DFT results

1. M'-LuTaO4 in P2/c, no. 13: r2SCAN meta-GGA volume 12.0 Å³/atom; vs observed: volume 11.92 Å³/atom (diffraction)
2. hexagonal molybdenum rhenium selenide MoReSe4 in P-6m2, no. 187: rVV10 volume 21.3 Å³/atom
3. monoclinic indium gallium nitride In3Ga5N8 in Pm, no. 6, (001) plane strained biaxially by +0.5%: GFN1-xTB (tight binding) volume 14.4 Å³/atom
4. orthorhombic Au2SiP2 in Cmcm, no. 63: PET-OMAD-S (machine-learned potential) volume 19.1 Å³/atom
5. monoclinic Ga6PAs2Sb3 in Pm, no. 6, under uniaxial strain of -0.75% in the [001] direction: PET-MAD-S 1.6 (machine-learned potential) volume 25.1 Å³/atom
6. cubic intermetallic GdPd3 in Pm-3m, no. 221, (110) plane strained biaxially by -0.8%: DFT (PBEsol) volume 16.8 Å³/atom; vs observed: unstrained GdPd3 (Pm-3m): volume 16.98 Å³/atom (diffraction)
7. monoclinic gallium aluminum phosphide Ga5AlP6 in Cm, no. 8, (001) plane strained biaxially by +1%: DFT (PBEsol) volume 20.5 Å³/atom
8. scheelite-type SrMoO4 in I41/a, no. 88, under uniaxial strain of +1% in the [001] direction: DFT (PBE) volume 15.3 Å³/atom; vs observed: unstrained SrMoO4 (I41/a): volume 14.55 Å³/atom (diffraction)